First-principles data

DFT-LDA gives Co2RuPd2Si5 [P4mm] (remark: doubtful: it includes the strain energy of another functional's geometry) a formation energy of -0.5 eV per atom. mBJ gives monoclinic Ge2HfO8Zr [P2] (remark: doubtful) a m_e* of 1.38 mₑ. r²SCAN+D3(BJ)-ATM gives monoclinic GaIn3Se4 [Cm] (+2.4% [010] uniaxial strain) an E(ε) − E(0) of 3.195 meV per atom and a stress along the uniaxial loading direction (positive for tension) of 1.467 GPa. GGA-PBE gives tetragonal elemental iron (Fe) [I4/mmm] ((001) plane strained biaxially by -1%) a unit-cell parameter a of 2.406 Å, a lattice parameter c of 3.731 Å, a D_calc of 8.586 g cm⁻³, a ⟨d_NN⟩ of 2.406 Å, a minimum first-shell coordination distance d_min of Fe of 2.406 Å and a longest Fe–X distance (X = first-shell neighbor) of 2.525 Å. As measured, unstrained Fe (Im-3m) has a density of 7870 kg/m³ (at STP). DFT-LDA gives trigonal Al3NP2 [P3m1] an average volume per atom of 17 Å³/atom. GGA-PBEsol predicts that monoclinic HfO6SiZr [P2] (+3% [010] uniaxial strain) has an average volume per atom of 21 Å³/atom. PET-MAD-S 1.6+D3(BJ) (machine-learned potential) gives wurtzite indium monophosphide [P63mc] a lowest Γ-point phonon frequency excluding acoustic modes (imaginary reported as negative) of 53.03 1/cm. DFT-LDA predicts that rhombohedral Cl6MnSi [R3] has an average volume per atom of 21 Å³/atom. GGA-PBEsol predicts that rhombohedral bismuth iron oxide ((0001) plane strained biaxially by +0.75%) has a unit-cell parameter a of 5.587 Å, a lattice parameter c of 13.55 Å, a D_calc of 8.512 g cm⁻³, a ⟨d_NN⟩ of 2.015 Å, a minimum first-shell coordination distance d_min of O of 1.942 Å and a longest O–X distance (X = first-shell neighbor) of 2.454 Å. As measured, unstrained BiFeO3 (rhombohedral, R3c) has a = 5.578, c = 13.862 Å (powder, XRD Rietveld). As measured, unstrained BiFeO3 (perovskite, R3c) has a density of 8.331 g/cm³ (from unit-cell volume). r²SCAN predicts that PdAuSn8 [C222] has an average volume per atom of 25 Å³/atom. GGA-PBE predicts that AlTaO4 [Cmc21] has an average volume per atom of 12 Å³/atom. In the lab, AlTaO4 (C2/m) shows a volume of 11.73 Å³/atom (diffraction). DFT-LDA gives orthorhombic MgMnSSe [Pmm2] (remark: not the ground state) a formation energy of -0.8 eV per atom. CHGNet 0.3.0+D3(BJ) (machine-learned potential) gives LaYO3 [P3m1] (at 20 GPa) an average volume per atom of 13 Å³/atom. GGA-PBE predicts that tetragonal AlRhTi2 [P4/mmm] has an average volume per atom of 16 Å³/atom. GGA-PBE predicts that orthorhombic O9Sn2Sr3Zr [Cmmm] has a formation energy of -2.6 eV per atom. DFT-LDA predicts that a sheet of PtSeTe (remark: doubtful) has a work function Φ of 5.3 eV. GGA-PBEsol predicts that rhombohedral CGe3Si [R3m] (-2% [0001] uniaxial strain) has an average volume per atom of 18 Å³/atom. AM05 gives orthorhombic niobium digermanide (NbGe2) [Fddd] a DOS at E_F of 0.440 states/eV per atom. GGA-PBE gives tetragonal lutetium nickel borocarbide (LuNi2B2C) [I4/mmm] (at 6 GPa) a D(E) averaged from about 0.2 eV below to about 0.2 eV above E_F of 0.482 states/eV per atom. PET-OMAD-S (machine-learned potential) gives tetragonal O4TaTi [I-4m2] (at 12 GPa) an average volume per atom of 11 Å³/atom. PET-OMat-S (machine-learned potential) gives a two-dimensional structure of Se3TeW2 (in-plane uniaxial ε = -3%, ⊥ shortest lattice translation) an E(ε) − E(0) of 9.459 meV per atom and a uniaxial stress (tension positive) of -3.088 N/m. GGA-PBE predicts that tetragonal Hf2O8TiZr [P-42m] ((001) plane strained biaxially by -3%) has a unit-cell parameter a of 4.926 Å, a lattice parameter c of 5.236 Å, a D_calc of 8.156 g cm⁻³, a ⟨d_NN⟩ of 1.976 Å, a minimum first-shell coordination distance d_min of O of 1.860 Å and a longest O–X distance (X = first-shell neighbor) of 2.191 Å. GGA-PBE gives CaPtCdSn [Amm2] (+1.5% biaxial strain in the (010) plane) a D(E) averaged from about 0.2 eV below to about 0.2 eV above E_F of 0.355 states/eV per atom. rigid-ion Morse (force field) predicts that Ruddlesden-Popper Sr2ZrO4 [I4/mmm] (-1.6% uniaxial strain along [001]) has an E(ε) − E(0) of 2.558 meV per atom and a stress along the uniaxial loading direction (positive for tension) of -3.288 GPa.